Calculated properties

DFT (LDA) predicts that the (110) surface plane of β1-NiZn (5.8-Å-thick slab) has an electron work function of 4.81 eV.

DFT-PBEsol predicts that the (001) surface plane of beta-FeB (Pnma) (4.0-Å-thick slab) has an electron work function of 4.87 eV. Measurements on FeB (Pnma) find a work function of 3.6 eV.

DFT-PBE gives the (001) surface plane of Fe₂Co₂Ni (C2/m) (5.5-Å-thick slab) an electron work function of 4.12 eV.

DFT-PBE predicts that the (110) surface plane of PbGe (F-43m) (11.4-Å-thick slab) has an electron work function of 4.28 eV.

DFT-PBE gives the (001) surface plane of C49 TiSi₂ (8.9-Å-thick slab) an electron work function of 4.47 eV. Experiment gives TiSi2 (Fddd) a work function of 3.95 eV.

DFT-PBEsol gives the (11-20) surface plane of Ge₂SiC (P3m1) (5.3-Å-thick slab) an electron work function of 5.00 eV.

DFT-r2SCAN gives the (001) surface plane of ε-FeSi-type NiSi (6.7-Å-thick slab) an electron work function of 4.66 eV. Experimentally, NiSi (Pnma) has a work function of 4.84 eV (approximate value).

DFT (LDA) predicts that the (001) surface plane of orthorhombic CrB (5.8-Å-thick slab) (remark: doubtful) has an electron work function of 4.94 eV. Experiment gives CrB (Cmcm) a work function of 3 eV (thermionic emission).

DFT-PBE predicts that the (100) surface plane of AgCuAl (I4mm) (14.2-Å-thick slab) has an electron work function of 4.11 eV.

DFT-PBEsol gives the (110) surface plane of CsCl-type CoSi (5.8-Å-thick slab) an electron work function of 5.02 eV. In the lab, CoSi (P213) shows a work function of 4.87 eV (polycrystal).

revPBE gives the (110) surface plane of NiSi₂ (Fm-3m) (15.2-Å-thick slab) an electron work function of 4.45 eV. Experiment gives NiSi2 (Fm-3m) a work function of 5.03 eV.

DFT (LDA) gives a sheet of In₂Te₃ (R-3m) (1-layer-thick film) an electron work function of 5.52 eV.

DFT-r2SCAN predicts that the (110) surface plane of Hf₂Ni₃Si₄ (Cmce) (7.2-Å-thick slab) has an electron work function of 4.46 eV.

DFT (LDA) gives the (010) surface plane of CoPtSi₂ (Pmc2₁) (11.8-Å-thick slab) an electron work function of 4.87 eV.

DFT-PBE gives the (001) surface plane of CaC₂ (Cmcm) (7.1-Å-thick slab) an electron work function of 2.15 eV.

PBE+D3(BJ) predicts that a sheet of WReS₄ (Cm) (number of layers: 2) has an electron work function of 4.29 eV.

DFT (LDA) predicts that the (110) surface plane of InAl₃ (Pmmm) (7.2-Å-thick slab) has an electron work function of 4.23 eV.

optB88-vdW gives a sheet of HfTaTe₄ (P2/m) (number of layers: 3) an electron work function of 4.72 eV.

WC gives the (010) surface plane of Nb₂AsP (Imm2) (6.8-Å-thick slab) an electron work function of 4.74 eV.

RPBE predicts that the (110) surface plane of B2 NiAl (10.1-Å-thick slab) has an electron work function of 4.65 eV. Experimentally, it has a work function of 4.81 eV (CsCl structure (B2), (110) face, photoemission low-energy cutoff).

DFT (LDA) gives the (111) surface plane of L12 ScIn₃ (5.1-Å-thick slab) an electron work function of 4.02 eV.

DFT (LDA) predicts that the (100) surface of SrSi (Cmcm) (4.7 Å film) has an electron work function of 2.84 eV.

DFT-PBE gives the (100) surface of HfTiN (Pmn21) (9.4 Å film) an electron work function of 3.26 eV.

DFT-HSE06 gives a sheet of YCl an electron work function of 4.73 eV.